Calculated properties

| crystal | symmetry | case | functional | remark | result | lab value |
|---|---|---|---|---|---|---|
| TaVO4 | P2/c | neutral vacant O site (Va_{O}) (next to 1 Ta and 2 V), 24-atom cell, from the pure elements | r²SCAN+D3(BJ)-ATM | doubtful: it includes the strain energy of another functional's geometry | formation energy 6.46 eV | - |
| BiCaO2I | I4mm | (100) face, 6.0 Å film | HISS+SOC | doubtful: it includes the strain energy of another functional's geometry | surface energy 0.79 J/m2 | - |
| RhCs4O4 | C2/m | (010) face, 9.9 Å film | AM05 | - | ionization energy 2.61 eV | - |
| C14 Laves phase KAg2 | - | Rb substituting for K, 1 in 12 | HSE12 | - | density of states within about 0.4 eV of the Fermi level 0.263 states/eV per atom | - |
| Ge3Si2C3 | Fmm2 | - | PBEsol+D3(BJ) | - | theoretical gap between filled and empty levels 0.151 eV | - |
| Ga2Fe6B | P-62m | - | PBEsol | - | net magnetic moment 1.38 μB/atom | - |
| ordered InTe0.5Se0.375S0.125 | Pm | neutral vacant Te site (VTe) (site 1 of 4), 32-atom cell | r²SCANh | - | theoretical widest gap near the Fermi level 0.723 eV; theoretical gap between filled and empty levels 0.723 eV | - |
| YF3 | P-3c1 | neutral vacant F site (VF) (next to 6 F and 3 Y), 24-atom cell | r²SCAN | - | theoretical widest gap near the Fermi level 5.697 eV; theoretical gap between filled and empty levels 1.234 eV | - |
| MgLa2GeO6 | R-3 | Hf substituting for Mg, 1 in 4 | r²SCAN | doubtful: the moment doesn't fit the electron count, so bands are partly filled on this k-mesh | net spin moment of the cell 1.863 μB; largest spin moment on one atom 0.356 μB | - |
| Mn2MoB4 | Immm | (100) face, 4.5 Å film | r²SCAN | - | net magnetic moment 0.74 μB/atom | - |
| Fe3Co2Ni7 | Pm | - | MS-B86bl | - | density of states within about 0.4 eV of the Fermi level 0.567 states/eV per atom; spin polarisation near the Fermi level -44.49 %; largest spin moment on one atom 2.954 μB | - |
| ZnAu3Y4 | P4/mmm | Ni-for-Zn substitution (NiZn), 1 in 4 | r²SCAN | - | lattice constant a 3.568 Å; lattice constant c 14.26 Å; mean distance from the doped site to its 14 nearest neighbours 3.258 Å; change in volume per atom -0.989 % | - |
| thortveitite (Sc2Si2O7) | C2/m | Mn-for-Si substitution (MnSi), 1 in 6 | N12 | - | net spin moment of the cell 2.999 μB; largest spin moment on one atom 2.406 μB | - |
| HfCo3Al2 | P-3m1 | - | r²SCAN+rVV10 | - | density of states within about 0.4 eV of the Fermi level 0.373 states/eV per atom; spin polarisation near the Fermi level 51.79 %; largest spin moment on one atom 0.972 μB | - |
| Cs5CuBi2 | R-3m | - | PET-OMat-S (machine-learned potential) | - | formation energy -0.28 eV/atom | - |
| Fe2ZnAl | I-4m2 | (100) surface, 7.2 Å film | r²SCAN+rVV10 | - | surface energy 2.23 J/m2 | - |
| SnPbSSe | Cm | (010) face, 10.6 Å film | HSE06 | - | theoretical smallest direct gap 1.529 eV | - |
| SnZnO3 | R32 | neutral interstitial Sn (Sn_{i}), 40-atom cell | DD-r²SCANH | doubtful | theoretical widest gap near the Fermi level 2.215 eV | undoped SnZnO3 (R-3): optical gap = 3.7 eV (at an unstated temperature, by optical absorption) |
| PNO | P32 | As-for-P substitution (AsP), 1 in 18 | HSE06 | - | theoretical widest gap near the Fermi level 6.059 eV; theoretical gap between filled and empty levels 6.059 eV | - |
| Zr2Ti2CrN5 | I4/mmm | (110) surface, 8.7 Å film | r²SCAN | - | mean distance to the nearest neighbour 2.086 Å; distance between the film's outermost nuclei 6.812 Å; shortest distance between two atoms 1.949 Å | - |
| SnNiRh2 | Fm-3m | (110) face, 4.3 Å film | PBEsol | - | net magnetic moment 0.42 μB/atom | - |
| Nb2Ba3S7 | I4/mmm | - | r²SCAN | - | density of states within about 0.4 eV of the Fermi level 0.262 states/eV per atom | - |
| Ag4CdGe2S7 | Cc | - | DD-RSH-CAM | - | theoretical widest gap near the Fermi level 2.339 eV; theoretical gap between filled and empty levels 2.339 eV | - |
| IrHf2Si2 | Immm | (100) face, 5.6 Å film | HSE12+SOC | - | work function 4.31 eV | - |